* Ta₁₀Ge₃Si₃ [Fmm2], +2% uniaxial strain parallel to [100]: PET-OMat-S (machine-learned potential) volume 16.6 Å³/atom
* Ag₁₂Sn₃Sb [Pmm2]: r2SCAN meta-GGA volume 19.0 Å³/atom
* In2Ga2SSe3 [P3m1], +2.4% biaxial strain in the (0001) plane: DFT-LDA volume 25.7 Å³/atom
* Ga₆AlSb₇ [Imm2]: r2SCAN meta-GGA volume 29.0 Å³/atom
* TaVS₅ [I4mm]: DFT (PBE) volume 32.0 Å³/atom
* Fe₂AsSb [Amm2], biaxially strained by +2% in the (001) plane: DFT (PBEsol) volume 15.3 Å³/atom
* α-MoB₂ [P6/mmm]: DFT (PBE) volume 8.8 Å³/atom [experiment: volume = 8.36 Å³/atom (diffraction)]
* MnZn3 [P4/mmm]: PET-OMat-S (machine-learned potential) (remark: doubtful) volume 12.9 Å³/atom [experiment: MnZn3 (Pm-3m): volume = 14.38 Å³/atom (diffraction)]
* MgZn₃O₄ [P3m1], biaxially strained by -1.5% in the (101̄0) plane: rigid-ion Morse (force field) volume 11.6 Å³/atom
* NiCu5 [C2/m], +1% biaxial strain in the (001) plane: PET-OMAD-S (machine-learned potential) volume 11.3 Å³/atom
* In3Ga2P3As2 [Imm2], +0.5% biaxial strain in the (001) plane: DFT (PBEsol) volume 24.3 Å³/atom
* ZrHf₃Si₄ [Cmc2₁], Cmc21 site ordering, fraction of unlike pairs = 50%: DFT (PBEsol) volume 16.8 Å³/atom
* Ta₂NbVO₁₀ [Pm], biaxially strained by -1% in the (100) plane: DFT (PBE) volume 13.6 Å³/atom
* Cd2STe [P-4m2]: PET-OMAD-S (machine-learned potential) volume 29.2 Å³/atom
* GeSi₂ [Imm2], at 1 gigapascals: DFT (PBEsol) volume 20.8 Å³/atom
* cubic BAs: MS2 volume 13.6 Å³/atom [experiment: volume = 13.63 Å³/atom (diffraction)]
* diamond-cubic Ge [Fd-3m]: AM05 volume 22.9 Å³/atom [experiment: volume = 22.63 Å³/atom (298 K, diffraction)]
* InScAl₄N₆ [Cm]: MACE-MPA-0 (machine-learned potential) volume 12.1 Å³/atom
* SnSiO4 [Cmmm]: DFT (PBEsol) volume 10.0 Å³/atom
* In₃Al₂N₅ [R3m]: DFT (PBE) volume 13.8 Å³/atom
* AgNiAsCl [R3m]: DFT (PBEsol) volume 17.7 Å³/atom
* L10 AuCu, at 1.5 gigapascals: PET-OMat-S (machine-learned potential) volume 14.7 Å³/atom [experiment: AuCu (P4/mmm) at ambient pressure: volume = 14.39 Å³/atom (diffraction)]
* CaMnSb₂ [P4/nmm]: DFT (PBE) volume 25.5 Å³/atom
* B2 WMo [Pm-3m]: r2SCAN meta-GGA volume 15.8 Å³/atom
* AlGaN₂ [P3m1], biaxially strained by -2% in the (112̄0) plane: r2SCAN+rVV10 volume 10.6 Å³/atom
* Sn₂Si₃ [Imm2], biaxially strained by +1% in the (100) plane: DFT-LDA volume 25.4 Å³/atom
* Ba₃Mn₄Hg₆In [Immm]: DFT (PBE) volume 27.1 Å³/atom
* Cd4S3Se [P3m1]: DFT-LDA volume 25.2 Å³/atom
* BiTe [P3̄m1], biaxially strained by +2.4% in the (0001) plane: PBE+D3(BJ) volume 34.4 Å³/atom [experiment: unstrained BiTe (P-3m1): volume = 33.89 Å³/atom (diffraction)]
* A15 Mo3Si [Pm-3n]: DFT-LDA volume 14.2 Å³/atom [experiment: volume = 14.61 Å³/atom (diffraction)]
* CuO [Fm3̄m]: DFT (PBEsol) volume 9.1 Å³/atom [experiment: CuO (C2/c): volume = 10.13 Å³/atom (diffraction)]
* Sc₂GaAlS₆ [Cm]: r2SCAN meta-GGA volume 20.3 Å³/atom